{"compound": "sodium iridium fluoride (Na2IrF6)", "space_group": "#162", "system": "2.5 GPa", "method": "DFT (PBEsol)", "cell volume per atom [Å³ per atom]": 12.8}
{"compound": "In5BAs4Sb2", "space_group": "#156", "method": "PET-OMAD-S (machine-learned potential)", "lowest ω_opt(Γ) (< 0 if imaginary) [cm⁻¹]": 22.79}
{"compound": "copper iron sulfide (CuFeS2)", "space_group": "#82", "method": "optB88-vdW", "electronic density of states near the Fermi level (within about 0.2 eV) [states/eV per atom]": 0.280, "maximum local spin moment [μB]": 2.768, "measured": "CuFeS2 (chalcopyrite, tetragonal, I-42d): ordered moment = 3.23 μB (for Fe, 300 K, powder neutron diffraction)"}
{"compound": "HfTa2VC3", "space_group": "R3m", "system": "+2% biaxial strain in the (0001) plane, other dimensions held", "method": "MACE-MPA-0 (machine-learned potential)", "strain energy [meV atom⁻¹]": 18.67, "direction-averaged in-plane stress σ_ip (positive for tension) [GPa]": 11.89}
{"compound": "rubidium gold chloride (RbAuCl4)", "space_group": "#15", "method": "r2SCAN meta-GGA", "cell volume per atom [Å³ per atom]": 29.6, "measured": "volume = 29.33 Å³/atom (diffraction)"}
{"compound": "ruthenium bismuth oxide (Ru2BiO6)", "space_group": "#162", "system": "biaxial ε_∥ = +3%, (0001) plane", "method": "r2SCAN meta-GGA", "optical reflectivity at a wavelength of 589 nm [%]": 19.12, "refractive index n (λ = 589 nm)": 2.288, "refractive index n (λ = 193 nm)": 1.940, "193 nm extinction coefficient": 1.625}
{"compound": "lanthanum lutetium aluminum oxide (LaLuAl2O6)", "space_group": "#164", "method": "MACE-MPA-0 (machine-learned potential)", "cell volume per atom [Å³ per atom]": 12.5}
{"compound": "gallium vanadium oxide (GaVO4)", "space_group": "#63", "system": "+0.75% uniaxial deformation along [100]", "method": "rSCAN", "calculated electronic band gap [eV]": 3.52}
{"compound": "PbSb2O6", "space_group": "P-31m", "system": "at 7.5 GPa", "method": "DFT (PBEsol)", "lowest ω_opt(Γ) (< 0 if imaginary) [cm⁻¹]": 89.93, "one-third of the trace of the high-frequency dielectric tensor": 4.654, "n_∞ (orientational average)": 2.157, "optical birefringence (extraordinary minus ordinary)": -0.053, "measured": "PbSb2O6 (P-31m) at ambient pressure: refractive index = 2.092 (at 589 nm, in the basal plane, immersion in Cargille liquids)"}
{"compound": "Ir3WO8", "space_group": "Immm", "method": "TM", "electronic density of states near the Fermi level (within about 0.4 eV) [states/eV per atom]": 0.431, "spin polarization P close to the Fermi level [%]": 0.03, "maximum local spin moment [μB]": 0.160}
{"compound": "chromium hafnium tantalum carbide (CrHfTaC3)", "space_group": "#44", "method": "DFT (PBEsol)", "electronic density of states near the Fermi level (within about 0.2 eV) [states/eV per atom]": 0.471, "spin polarization P close to the Fermi level [%]": 39.41, "maximum local spin moment [μB]": 1.914}
{"compound": "Mg3Y3PtAuAl", "space_group": "#174", "method": "r2SCAN meta-GGA", "remark": "doubtful", "electronic density of states near the Fermi level (within about 0.2 eV) [states/eV per atom]": 0.697}